We ran hybrid DFT (HSE06) on Ru2TiSi in Fm-3m, No. 225 and found that its calculated E_gap is 0.7 eV. Measurements on it find a band gap of 0.24 eV (polycrystal).
We ran DFT (r2SCAN) on Ir2AlSi in P4/mmm, No. 123 and found that its atomic volume is 13 Å3/atom.
We ran DFT (r2SCAN) on petříčekite (CuSe2) and found that its theoretical density is 6.28 g cm⁻³, its E_compound − E_competing phases is 3 meV/atom, its cohesive energy per atom is 3.12 eV atom⁻¹ and its electronic density of states at the Fermi level N(E_F) is 0.46 per eV per atom.
When Fe6Co4AuGa in P4/mmm, No. 123 is calculated with DFT (r2SCAN), the formation enthalpy is -0.1 eV atom⁻¹.
When In16Ga15Si2P31 in Pm is calculated with r²SCANh, the calculated E_gap is 0.8 eV.
When CaAs2O6 in P63/mcm is calculated with DFT (r2SCAN), the theoretical density is 4.57 g cm⁻³, the E_compound − E_competing phases is 6 meV/atom and the cohesive energy per atom is 4.69 eV atom⁻¹.
We ran r²SCAN, harmonic on Lu2BeSiO6 in P21/c, No. 14 (element: Be) and found that its minimum optical phonon frequency at q = 0 (r2SCAN, imaginary given as negative) is -169 cm-1, its highest q = 0 phonon frequency from the analytic part of the r2SCAN dynamical matrix is 762 cm-1, its lowest cell-doubling phonon frequency (r2SCAN, negative if imaginary) is -198 cm-1, its wavenumber of the largest imaginary mode at the r²SCAN level (written as negative, 0 if absent) is -198 cm-1 and its phonon cutoff frequency from r2SCAN is 797 cm-1.
When AgAuV2Mo2O12 in P2/c, No. 13 is calculated with r²SCAN+U, the formation enthalpy is -1.7 eV atom⁻¹.
When Rb2BaHfO4 in P2/c is calculated with r²SCAN+rVV10, the formation enthalpy is -2.7 eV atom⁻¹.
We ran DFT (r2SCAN) on the (001) face of W2MoGe in P4/nmm, No. 129 and found that its surface energy per unit area is 1.2 J/m2.
We ran the study of doping limits (r²SCAN+rVV10, against HSE06's band edges) on WP8O12 in R-3m, No. 166 and found that its p-type doping limit above the VBM is -0.03 eV and its n-type doping limit below the conduction band minimum is 0.63 eV.
When RuPt4 in R-3m, No. 166 is calculated with DFT (r2SCAN), the atomic volume is 15 Å3/atom.
When the (11-26) face of Ca3SnO in R-3m, No. 166 is calculated with DFT (r2SCAN) (remark: may be polar), the surface energy per unit area is 1.0 J/m2.
We ran hybrid DFT (HSE06) on AgBeGaTe3 in Cm, No. 8 and found that its calculated E_g (direct) is 1.37 eV and its calculated band gap including spin-orbit coupling is 1.10 eV.
We ran DFT (LDA) on Ta3Ir4Zn in P2/m, No. 10 and found that its G is 102 GPa and its modulus of elasticity in tension is 273 GPa.
When Hg3Ti6N4 in R-3m, No. 166 is calculated with DFT-PBEsol, the theoretical density is 9.31 g cm⁻³, the E_compound − E_competing phases is 14 meV/atom and the electronic density of states at the Fermi level N(E_F) is 0.37 per eV per atom.